{"compound": "zinc blende gallium nitride", "space_group": "F-43m, no. 216", "system": "+2.4% biaxial strain in the (001) plane", "experimental value": "unstrained GaN (F-43m): highest zone-centre phonon = 552 cm⁻¹", "method": "PBE+D3(BJ)-ATM", "remark": "without LO-TO splitting", "highest zone-center phonon frequency [cm-1]": 516}
{"compound": "AgSe", "space_group": "F-43m", "method": "MS2", "density of states within about 0.2 eV of the Fermi level [states/eV per atom]": 0.868, "mean Fermi velocity [10⁵ m/s]": 5.169}
{"compound": "orthorhombic CuAl2O2S2", "space_group": "Imma, no. 74", "system": "+1.5% uniaxial strain along [010]", "method": "PBE", "density of states within about 0.4 eV of the Fermi level [states/eV per atom]": 0.255}
{"compound": "tetragonal PbBi", "space_group": "P4/mmm, no. 123", "method": "PBEsol", "volume [Å³/atom]": 30.4}
{"compound": "orthorhombic HfTa2C3", "space_group": "Immm, no. 71", "system": "-1.5% biaxial strain in the (001) plane", "method": "r2SCAN", "density of states within about 0.2 eV of the Fermi level [states/eV per atom]": 0.265, "energy relative to the unstrained cell [meV/atom]": 11.28, "mean in-plane stress, positive in tension [GPa]": -10.78}
{"compound": "low-temperature 4H-strontium manganite", "system": "+3% biaxial strain in the (001) plane", "method": "PBE", "remark": "not the ground state", "net magnetic moment [μB/atom]": 0.60}
{"compound": "trigonal MgZnSe2", "space_group": "P3m1, no. 156", "method": "vdW-DF-cx", "elastic constant C13 [GPa]": 35.59, "elastic constant C33 [GPa]": 85.55, "elastic constant C44 [GPa]": 13.13}
{"compound": "Mn4Se3Te", "space_group": "Pmm2", "system": "-1.2% uniaxial strain along [100]", "method": "PBE", "calculated band gap [eV]": 0.00}
{"compound": "β-strontium disilicide", "system": "+3% biaxial strain in the (110) plane, other dimensions held", "method": "PBEsol", "density of states within about 0.2 eV of the Fermi level [states/eV per atom]": 0.336}
{"compound": "rhombohedral Co3Sn2S2", "space_group": "R-3m, no. 166", "system": "no spin", "experimental value": "Co3Sn2S2 (R-3m): volume = 15.54 Å³/atom (diffraction)", "method": "PBE", "volume [Å³/atom]": 15.7}
{"compound": "Cs3Cl2Br", "space_group": "P-3m1", "method": "PBE", "remark": "without LO-TO splitting", "highest zone-center phonon frequency [cm-1]": 94}
{"compound": "monoclinic HfWO4", "space_group": "P2_1, no. 4", "system": "+3% biaxial strain in the (001) plane", "method": "PBE", "longest distance from Hf to its first shell of neighbours [Å]": 2.215, "strain normal to the (001) plane [%]": -2.912}
{"compound": "tetragonal BaSrHf2O6", "space_group": "P4/mmm, no. 123", "method": "PBE", "formation energy [eV/atom]": -3.39}
{"compound": "Ti2MnIr", "space_group": "P4/mmm", "method": "PBE", "remark": "doubtful", "density of states within about 0.2 eV of the Fermi level [states/eV per atom]": 0.210}
{"compound": "hexagonal silica", "space_group": "P6_422, no. 181", "system": "-0.8% biaxial strain in the (0001) plane", "method": "PBE", "remark": "doubtful", "hole mass (harmonic mean over directions) [m_e]": 2.903}
{"compound": "rhombohedral ZnHfO3", "space_group": "R3c, no. 161", "method": "PBEsol", "hole mass (harmonic mean over directions) [m_e]": 1.921}
{"compound": "hexagonal WNbS2Se2", "space_group": "P-6m2, no. 187", "method": "GFN1-xTB (tight binding)", "lowest optical phonon at the zone centre (negative if imaginary) [cm⁻¹]": 13.28}
{"compound": "monoclinic AuCu3Sb4", "space_group": "P2/m, no. 10", "method": "PBE", "formation energy [eV/atom]": 0.03}
{"compound": "monoclinic NbW3S7Se", "space_group": "Pm, no. 6", "system": "-0.75% uniaxial strain along [010]", "method": "PBE+D3(BJ)", "volume [Å³/atom]": 17.8}
{"compound": "gallium-II", "space_group": "I-43d, no. 220", "system": "-3% uniaxial strain along [110]", "method": "LDA", "density of states within about 0.2 eV of the Fermi level [states/eV per atom]": 0.415}
{"compound": "trigonal Ge5Si2C", "space_group": "P3m1, no. 156", "system": "-1.5% uniaxial strain along [11-20]", "method": "LDA", "energy relative to the unstrained cell [meV/atom]": 1.979, "uniaxial stress, positive in tension [GPa]": -2.286}
{"compound": "BN", "space_group": "F-43m", "experimental value": "electronic permittivity = 4.5, refractive index = 2.117 (cubic (zincblende), at 589 nm, 300 K); BN (hexagonal layered (hBN), P63/mmc): size of the birefringence = 0.9 (single crystal, at 250 nm, optically negative, imaging spectroscopic ellipsometry)", "method": "PBE", "mean electronic relative permittivity": 4.614, "long-wavelength refractive index (mean over directions)": 2.148, "birefringence (extraordinary less ordinary index)": 0.000}
{"compound": "ScCr2C2", "space_group": "Fddd", "method": "PBE", "volume [Å³/atom]": 11.2}
{"compound": "hexagonal KBeSb", "space_group": "P6_3mc, no. 186", "method": "PET-OMat-S (machine-learned potential)", "lowest optical phonon at the zone centre (negative if imaginary) [cm⁻¹]": -27.47}
{"compound": "Tm5Cr2Si2", "space_group": "Cmce", "method": "PBE", "lattice constant a [Å]": 15.81, "lattice constant b [Å]": 7.268, "lattice constant c [Å]": 7.249}
{"compound": "hexagonal close-packed strontium", "method": "CHGNet 0.3.0 (machine-learned potential)", "lowest optical phonon at the zone centre (negative if imaginary) [cm⁻¹]": 43.64}
{"compound": "tetragonal titanium tetrafluoride", "space_group": "I4/mmm, no. 139", "method": "LDA", "remark": "doubtful: it relaxed to a cell whose proportions differ from the given one's by over 8%", "calculated smallest direct gap [eV]": 2.913}
{"compound": "orthorhombic V2SiO5", "space_group": "Cmc2_1, no. 36", "method": "r2SCAN", "largest spin moment on one atom [μB]": 1.810}
{"compound": "trigonal TiGeSi2O8", "space_group": "P3m1, no. 156", "method": "r2SCAN", "lattice constant a [Å]": 5.418, "lattice constant c [Å]": 9.208, "density [g/cm³]": 2.161, "mean distance to the nearest neighbour [Å]": 1.661}
{"compound": "MoVSSe3", "space_group": "P3m1", "system": "-1% biaxial strain in the (0001) plane", "method": "r2SCAN+rVV10", "net magnetic moment [μB/atom]": 0.15}
{"compound": "hexagonal TaHfC2", "space_group": "P-6m2, no. 187", "method": "PBE", "calculated band gap [eV]": 0.00}
{"compound": "wurtzite boron phosphide", "space_group": "P6_3mc, no. 186", "experimental value": "BP (F-43m): Debye temperature = 985 K", "method": "optB88-vdW", "longitudinal speed of sound in a polycrystal [km/s]": 11.34, "transverse speed of sound in a polycrystal [km/s]": 7.473, "elastic Debye temperature [K]": 1069}